r²SCAN gives RbBiO2 (C2/c) an elastic shear modulus of 16 GPa and an elastic modulus of 39 GPa.
r²SCAN gives Ca3 Ge4 Ru4 (I-43m, #217) a crystallographic density D_x of 6.27 g/cm3, a formation energy ΔE_cp relative to the most competing phases of 24 meV atom⁻¹, an energy of cohesion of 4.83 eV atom⁻¹ and a Fermi-level density of states of 0.35 per eV per atom.
r²SCANh predicts that Ag2 Ba1 O4 Si1 (I222, #23) has a calculated smallest valence-to-conduction band separation at the same k-point of 2.94 eV, a calculated SOC-corrected band gap of 1.88 eV, a crystallographic density D_x of 6.32 g/cm3 and a formation energy ΔE_cp relative to the most competing phases of 57 meV atom⁻¹.
HSE06 gives CsGdO2 (P63/mmc) a calculated smallest valence-to-conduction band separation at the same k-point of 4.20 eV, a calculated SOC-corrected band gap of 4.16 eV, a crystallographic density D_x of 7.01 g/cm3 and a formation energy ΔE_cp relative to the most competing phases of -31 meV atom⁻¹.
r²SCAN+rVV10 predicts that the (100) O12 Re1 Te2 V1 surface (P21, #4) (remark: about 0.3 eV more on a face of like energy; a learned potential puts a cut that couldn't be used 0.13 J/m² lower) has an IE (semilocal DFT) of 9.09 eV and an electron affinity at the semilocal level of 7.11 eV.
r²SCAN+rVV10 gives Ca1 Ga1 Ge1 O6 Y1 (Pc, #7) an elastic shear modulus of 103 GPa and an elastic modulus of 264 GPa.
r²SCAN+rVV10 gives Ga1 In1 S2 Se1 (P-3m1, #164) a magnetic moment per atom of 0.00 Bohr magnetons per atom.
r²SCAN gives the (221) Fe2 Rh3 Ru1 Sn2 surface (Pn-3m, #224) a specific surface energy of 1.73 J m⁻².
HSE06 predicts that ecandrewsite (zinc metatitanate) has a calculated VBM–CBM gap of 4.86 eV. When it is measured, the band gap is 3.1 eV.
r²SCAN gives Cs2 F9 Na1 O3 Rb2 Sn1 W1 (R3m, #160) an enthalpy of formation of -2.86 eV atom⁻¹.
GW (G0W0@r²SCAN) predicts that Mg3 Si1 Te1 (R-3m, #166) (start: r²SCAN) has a calculated VBM–CBM gap of 1.41 eV.
an estimate of Ce³⁺'s light (r²SCAN+U ΔSCF and a learned potential's force constants, scaled to measurement) gives Gd10 Lu3 O24 Sc3 (R3, #146) an est. Ce(III) 5d-to-4f transition energy in emission of 1.72 eV.
r²SCAN gives Gd3Al5O12 (Ia-3d) (remark: the magnetic order is undecided) a largest local moment of 6.87 Bohr magnetons, a saturation magnetization of 0.00 T and a min(E_non-FM) − E_FM of -1 meV per magnetic atom.
r²SCAN gives Al4 Ba6 Mg19 (I4/mmm, #139) (remark: the magnetic order is undecided) a magnetic moment per atom of 0.03 Bohr magnetons per atom.
r²SCAN+rVV10 predicts that AlRhBr2Cl4 (P-1) has a B_0 of 15 GPa.
r²SCAN+rVV10 gives As2 Ca1 O6 (P-31m, #162) a m_e* of 0.49 m_0.
r²SCAN predicts that the (11-21) surface of ScTaGe (P-62m) has a specific surface energy of 1.81 J m⁻².
r²SCAN gives NaTi2(AsO4)3 (R-3) a crystallographic density D_x of 3.53 g/cm3 and an energy of cohesion of 5.05 eV atom⁻¹.
r²SCAN predicts that Ce1 Sb2 Sc1 (Fd-3m, #227) (remark: the magnetic order is undecided) has a magnetic moment per atom of 0.00 Bohr magnetons per atom.
r²SCAN+rVV10 gives LiB32P32 (P-43m) an elastic shear modulus of 147 GPa and an elastic modulus of 342 GPa.
r²SCAN gives the (201) beta-tantalum surface (P42/mnm, #136) a specific surface energy of 2.83 J m⁻². When Ta (bcc, Im-3m) is measured, the mean surface energy is 2.8 J/m².
r²SCAN gives the (0001) Al4 Mn1 Rh2 surface (R-3m, #166) (remark: on (0001), next to Al and Rh) a kinetic barrier to dissociative adsorption of H2 gas with the r2SCAN meta-GGA of 0.22 eV, an E_TS(H2 dissociation, r²SCAN) of 0.22 eV and a r2SCAN energy of H2 fragments coadsorbed on neighboring sites of -0.69 eV.
r²SCAN+U gives Ba3 Hg1 Mn2 O24 S6 (P312, #149) (remark: the magnetic order is undecided) a magnetic moment per atom of 0.28 Bohr magnetons per atom.
r²SCAN+rVV10 gives the (107) surface of AcCuSb2 (I4/mmm) a specific surface energy of 0.93 J m⁻².